## ScGa₂Al₃N₆ (P3m1, no. 156)
MACE-MPA-0 (machine-learned potential) results
volume: 11.7 Å³ per atom

## Sr2TiMnO6 (P4/mmm)
PET-OMat-S (machine-learned potential) results
remark: not the ground state
volume: 12.0 Å³ per atom

## Ga₂TeSe (P-6m2, no. 187), uniaxial [1-100] strain of -1%
PBE+D3(BJ) results
volume: 27.1 Å³ per atom

## InAuO (Cmme)
DFT-PBEsol results
volume: 19.7 Å³ per atom

## GaIn₂BN₄ (Cm, no. 8), pressurized to 4 GPa
DFT-PBE results
volume: 12.0 Å³ per atom

## fcc Mo
DFT-PBEsol results
volume: 15.6 Å³ per atom
measured: Mo (Im-3m): volume 15.59 Å³/atom (diffraction)

## tungstenite (WS₂) (P6₃/mmc, no. 194)
rev-vdW-DF2 results
volume: 18.0 Å³ per atom
measured: volume 17.68 Å³/atom (diffraction)

## ScMoGa₂ (Pmm2, no. 25), +2% biaxial strain parallel to (001)
PET-OMat-S (machine-learned potential) results
volume: 17.8 Å³ per atom

## LiNbO₃ (C2/m, no. 12)
DFT-PBE results
volume: 12.7 Å³ per atom
measured: LiNbO3 (R3c): volume 10.55 Å³/atom (diffraction)

## Ga₅As₃Sb₂ (C2, no. 5)
PET-OMAD-S+D3(BJ) (machine-learned potential) results
volume: 24.0 Å³ per atom

## GaAl₃N₄ (P3m1, no. 156), uniaxial [0001] strain of +0.8%
PET-OMAD-S+D3(BJ) (machine-learned potential) results
volume: 10.6 Å³ per atom

## TlGaSeTe (Fmmm, no. 69), uniaxial [100] strain of +1.6%
DFT-PBEsol results
volume: 27.7 Å³ per atom